{"compound": "BaNb7O9", "space_group": "P4/mmm, no. 123", "method": "linear response in r²SCAN", "electron-phonon coupling λ in r2SCAN": 0.30}
{"compound": "CdSSeZn", "space_group": "R3m, no. 160", "method": "G0W0 with spin-orbit coupling", "theoretical band gap [eV]": 1.83, "lab value": "Cd0.5Zn0.5S0.5Se0.5 (wurtzite, P63mc): band gap = 2.43 eV (film, 300 K, optical transmission)"}
{"compound": "Ti5Sn3", "space_group": "P63/mcm", "system": "(0001) surface", "method": "r²SCAN+rVV10", "work function [eV]": 3.61}
{"compound": "Al5As3Se3", "space_group": "Pmm2", "method": "HSE06", "lattice thermal conductivity along a at 300 K by the Boltzmann equation in HSE06 [W/(m K)]": 23.23, "lattice thermal conductivity along b at 300 K by the Boltzmann equation in HSE06 [W/(m K)]": 9.06, "lattice thermal conductivity along c at 300 K by the Boltzmann equation in HSE06 [W/(m K)]": 13.44, "free path beyond which half of the heat is carried at 300 K by the Boltzmann equation in HSE06 [nm]": 101.0, "mean lattice thermal conductivity with one isotope of each element at 300 K by the Boltzmann equation in HSE06 [W/(m K)]": 16.11, "share of the heat-carrying phonons' scattering that is by four-phonon collisions at 300 K by the Boltzmann equation in HSE06 [%]": 14.1}